DFT results

| compound | space group | system | method | remark | atomic volume [Å^3/atom] | lab value |
|---|---|---|---|---|---|---|
| Rh3P3I5F | P31m | - | HSE06+D3(BJ) | - | 23.0 | - |
| PtRh₃ | Pm-3m | - | r2SCAN+SOC | - | 14.2 | - |
| RbGeP | R3m | - | OFR2 | - | 26.4 | - |
| BaAuH₃ | R3m | - | HSE12s | - | 16.4 | - |
| AgCuAl | Ama2 | - | DFT-PBEsol | - | 14.2 | - |
| gray elemental selenium | - | under uniaxial strain of +1.5% in the [1-100] direction | rVV10 | doubtful: it relaxed to a cell whose proportions differ from the given one's by over 8% | 27.0 | unstrained Se (P3221): volume = 27.10 Å³/atom (diffraction) |
| GaAlP₂ | C2/m | P = 2 GPa | r2SCAN-L | - | 20.1 | - |
| In₃GaP₂Sb₂ | Cm | - | DFT-HSE06 | - | 28.6 | - |
| Ge₂SiC | P-4m2 | P = 6 GPa | DFT-r2SCAN | - | 15.6 | - |
| WMoAl₁₀ | P312 | - | SG4 | - | 15.1 | - |
| Zr₂In | P6₃/mmc | - | MACE-MPA-0 (machine-learned potential) | - | 22.4 | - |
| Sc₆AlN₇ | R-3 | - | DFT-r2SCAN | - | 11.0 | - |
| Zn₂SSe | P-4m2 | P = 1.5 GPa | TM | - | 20.4 | - |
| CsAu₂F₃ | Immm | - | PET-MAD-S 1.6 (machine-learned potential) | - | 20.4 | - |
| Mg₃Zn₂O₅ | R-3m | P = 6 GPa | DFT-r2SCAN | - | 9.2 | - |
| Al₂BP₃ | P3m1 | P = 4.5 GPa | DFT-PBEsol | - | 16.8 | - |